Calculated properties

[DFT (PBE)] SnSi3SSe7 (P1): mixing energy relative to Sn4SSe7 and Si4SSe7 in the C2 structure = -0.859 meV atom⁻¹
[PBE+D3(BJ)] BiSbSeTe2 (Pm): a-axis lattice constant = 7.336 Å, unit cell dimension b = 4.251 Å, cell length c = 10.17 Å, conventional-cell β = 103.1 deg
[WC] cadmium sulfide (10-10) surface (P6_3/mmc), 13.2 Å film: calculated direct band gap = 0.521 eV [measured: bulk CdS (greenockite, P63mc): band gap = 2.4 eV]
[DFT (r2SCAN)] ordered Ge0.5Si0.5O2 (010) surface (Cmmm), 6.1 Å film: VBM depth below vacuum = 8.3 eV
[DFT (PBEsol)] GaAlAs2 (Cm), (010) surface, 8.0 Å film: mean nearest-neighbour (NN) spacing = 2.434 Å, separation of the film's two opposite outermost atomic planes = 6.488 Å, closest atom–atom distance = 2.413 Å
[DFT (PBE)] WMo2 (Fmmm), (001) surface, 6.7 Å film: WF = 4.6 eV
[PET-OMat-S+D3(BJ) (machine-learned potential)] ZrHf2S5Se (Cm), 2D sheet, 2 layers: cleavage energy E_cl = 0.4 J/m^2
[DFT (PBE)] Zr2Au (I4/mmm), (100) surface, 6.6 Å film: mean nearest-neighbour (NN) spacing = 2.912 Å, separation of the film's two opposite outermost atomic planes = 4.732 Å, closest atom–atom distance = 2.880 Å
[SevenNet-l3i5 (machine-learned potential)] GaScBa2O4F2 (I4/mmm): ΔE_f = -3.0 eV/atom
[DFT (r2SCAN)] Pb4SnS2Te3 (R-3m): ΔE_f = -0.5 eV/atom
[DFT (r2SCAN)] GaNiTi (10-10) surface (P-62m), 5.8 Å film: WF = 4.3 eV
[DFT (r2SCAN)] BCT-zinc oxide, neutral V_O defect, under +3% of biaxial strain in the (001) plane, 32-atom cell, O-rich: formation energy = 4.2 eV
[DFT (r2SCAN)] NbTiCN (P-6m2), Mn_Ti defect (next to 5 N), 16.7% Mn: density of electronic states g(E) within roughly 0.4 eV on either side of the Fermi level = 0.456 states/eV per atom, electron spin polarization in an energy window around E_F = -2.54 %, highest spin magnetic moment among all atomic sites = 3.122 μ_B
[optB88-vdW] ordered GaTe0.5Se0.5 (P6_3mc), 2D sheet, 3 layers: calculated direct band gap = 0.581 eV [measured: GaTe0.5Se0.5 (alloy, monoclinic, C2/m): band gap = 1.8 eV (nanostructure, photoluminescence)]
[SevenNet-0 (machine-learned potential)] In5PAs4 (Cm), neutral As vacancy (site 1 of 4), 30-atom cell, from the pure elements: formation energy = 1.5 eV
[PET-MAD-S 1.6 (machine-learned potential)] atokite (SnPd3), (111) slab, 4.7 Å film: surface formation energy = 1.3 J/m^2
[PBE0@PBE] Zn3S2Se (11-20) surface (P3m1), 5.8 Å film: VBM depth below vacuum = 7.0 eV
[PET-OMat-S (machine-learned potential)] alpha′-FeCo, neutral V_Co defect, 32-atom cell, Co-rich: formation energy = 1.6 eV
[PET-OMat-S (machine-learned potential)] Ge3SSeTe (Cm), neutral S_i defect, under -1.5% of biaxial strain in the (11-20) plane, 24-atom cell, from the pure elements: formation energy = 1.5 eV
[DFT (PBEsol)] copper germanide (P-6m2), Fe_Cu defect (next to 12 Cu), 8.33% Fe: a-axis lattice constant = 2.685 Å, cell length c = 8.264 Å, average distance from the impurity site to the 12 nearest atoms = 2.608 Å, relative change in mean atomic volume = 0.306 %
[DFT (r2SCAN)] body-centered cubic molybdenum, In_Mo defect, 1 in 32: a-axis lattice constant = 3.163 Å, average distance from the impurity site to the 8 nearest atoms = 2.818 Å, relative change in mean atomic volume = 0.785 %
[r2SCAN+D3(BJ)] AlGaInP3 (010) surface (Cm), 7.9 Å film: VBM depth below vacuum = 5.7 eV
[PET-OMat-S (machine-learned potential)] ordered HgS0.5Se0.5 (P3m1) (remark: without LO-TO splitting): top zone-centre optical mode = 223 cm⁻¹
[DFT (r2SCAN)] Ta2AsP (Imm2), (010) surface, 6.8 Å film: WF = 4.9 eV
[DFT (PBEsol)] Al6Sr4O13 (I-43m): average electron effective mass = 0.45 mₑ
[DFT (r2SCAN)] α-germanium telluride (11-20) surface (R3m), 6.3 Å film: conduction band minimum below the vacuum level = 4.3 eV [measured: GeTe (R3m): electron affinity = 4.2 eV (2e+20 carriers per cm³, from Al-Al2O3-GeTe junction, tunnelling)]
[SevenNet-0 (machine-learned potential)] VW2Si6 (Fmmm), (001) surface, 13.6 Å film: surface formation energy = 1.3 J/m^2
[DFT (PBEsol)] CaLi3 (Pm-3m): density of electronic states g(E) within roughly 0.4 eV on either side of the Fermi level = 0.743 states/eV per atom, unscreened plasma energy averaged over polarisation directions = 5.566 eV, directionally averaged resistivity–mean free path product = 10.28 10⁻¹⁶ Ω m², alloy formation energy referenced to the Fm-3m phases of calcium and lithium = 60.28 meV atom⁻¹
[DFT (PBEsol)] Ta2K4Sb2O11N (Pm), far pair: shortest N–N distance = 4.884 Å
[DFT (PBE)] MgZnO2 (R3m), F substituting for O (next to 3 Mg and 1 Zn), under +3% of biaxial strain in the (0001) plane ({111} on the underlying cubic axes), 12.5% F: calculated largest gap near E_F = 1.126 eV, calculated occupied-unoccupied gap = 0.000 eV [measured: Mg0.5Zn0.5O (alloy): band gap = 4.5 eV (film)]
[r2SCAN+rVV10] Sn2SiGeO8 (P1) (remark: doubtful: it includes the strain energy of another functional's geometry): mixing energy relative to SnSiO4 and SnGeO4 in the C2 structure = 3.726 meV atom⁻¹
[SevenNet-l3i5 (machine-learned potential)] Co4Fe3MnP4 (Pm): transverse elastic wave velocity in the polycrystal = 2.837 km/s, elastic-constant Debye temperature T_D = 426.0 K